First-principles data

Task: estimate the GGA-PBE result for N₂NbV (#187).
Answer: electronic density of states near the Fermi level (within about 0.4 eV) 0.172 states/eV per atom

Task: estimate the WC result for Fe₄Ni₂PdPt (#123) (1 + 1 superlattice).
Answer: computed energy gap 0.00 eV

Task: estimate the HSE result for a 2D form of ordered GaTe₀.₅Se₀.₅ (remark: doubtful).
Answer: VBM depth below vacuum 5.90 eV

Task: estimate the MS2 result for ordered Zr₀.₅Ti₀.₅Ge (#38) (remark: doubtful: it includes the strain energy of another functional's geometry).
Answer: ΔHf -0.61 eV/atom

Task: estimate the GW (G0W0@PBEsol) result for rock-salt calcium selenide (#225).
Answer: computed energy gap 3.54 eV
When CaSe (Fm-3m) is measured, the band gap is 3.85 eV (NaCl type, single crystal, 2 K, indirect, X conduction band to Gamma valence band).

Task: estimate the HSE03 result for a 2D form of CuI (copper iodide) (two layers, turned 180°, I over a hollow).
Answer: VBM depth below vacuum 5.38 eV

Q: What does HSEsol give for a 2D form of MoTe₂ (molybdenum ditelluride) (two layers, turned 180°, Te over a hollow)?
A: The E_vac − E_CBM is 3.77 eV.

Q: What does rSCAN give for a 2D form of Cl₂InY (remark: doubtful)?
A: The WF is 4.66 eV.

Q: What does GGA-PBE give for InY₂ (#194)?
A: The average volume per atom is 28.4 Å³ per atom.
In experiments on it, the volume is 28.26 Å³/atom (diffraction).

Task: estimate the WC result for O₄VW (#30).
Answer: electronic density of states near the Fermi level (within about 0.4 eV) 0.546 states/eV per atom, spin polarization ratio near the Fermi energy 40.23 % and maximum local spin moment 1.570 μ_B

Task: estimate the PBE+D3(BJ) result for a 2D form of Bi₂Se₃ (bismuth(III) selenide).
Answer: VBM depth below vacuum 5.91 eV

Q: What does PBE+D3(BJ) give for a 2D form of GeSSe (two layers, parallel, Se over Se) (remark: doubtful)?
A: The WF is 6.00 eV.

Q: What does PBE+D3(BJ) give for ordered ZnSe₀.₂₅S₀.₂₅Te₀.₅ (#156) (1 + 1 superlattice)?
A: The directionally averaged hole effective mass (harmonic mean) is 0.229 mₑ.

Q: What does DFT-LDA give for a sheet of SnSb2Te4 (two layers, turned 180°, Te over Sb)?
A: The computed min. direct gap is 0.395 eV.

Q: What does r²SCAN give for a 2D form of ordered In₀.₅Ga₀.₅S (two layers, turned 180°, S over a hollow) (remark: doubtful)?
A: The VBM depth below vacuum is 6.61 eV.

Q: What does r²SCAN give for Ru₂SnZn (#123)?
A: The average volume per atom is 14.9 Å³ per atom.

Task: estimate the GGA-PBE result for FeMo (P4/nmm) (2 + 2 superlattice) (remark: not the ground state).
Answer: magnetic moment per atom 1.05 μB/atom

Task: estimate the r²SCAN result for vacancy-ordered double perovskite cesium tin(IV) chloride (#225).
Answer: effective mass of electrons 0.60 mₑ

Task: estimate the HSEsol result for a 2D form of ordered In₀.₅Ga₀.₅Se (two layers, parallel, Se over Se).
Answer: computed min. direct gap 2.037 eV

Q: What does PBE+D3(BJ) give for a sheet of WSeTe (two layers, turned 180°, Te over Se) (remark: doubtful)?
A: The VBM depth below vacuum is 5.26 eV.

Q: What does HSE give for a 2D form of SnS₂ (tin(IV) sulfide) (two layers, turned 180°, S over a deeper S)?
A: The computed min. direct gap is 2.504 eV.

Task: estimate the GGA-PBE result for NiC (nickel monocarbide) (#63) (remark: doubtful: it includes the strain energy of another functional's geometry).
Answer: ΔHf 0.58 eV/atom

Task: estimate the r²SCAN result for TiMoSi2 (P-6m2).
Answer: mass per unit volume 5.588 g/cm3, mean NN distance 2.572 Å, lattice parameter a 2.965 Å, c 7.804 Å and Si–neighbour distance averaged over the 12 closest atoms 2.781 Å

Task: estimate the MACE-MPA-0 (machine-learned potential) result for Fe2MnCoPd2Ni2 (Pmmm) (1 + 1 superlattice).
Answer: Voigt–Reuss–Hill shear modulus 79.92 GPa, polycrystalline Young's modulus (Hill) 206.4 GPa, Voigt-Reuss-Hill Poisson ratio ν_VRH 0.291, polycrystalline P-wave velocity 5.490 km s⁻¹, shear sound speed (polycrystalline) 2.981 km s⁻¹ and Debye temperature ΘD from the average sound velocity 423.0 K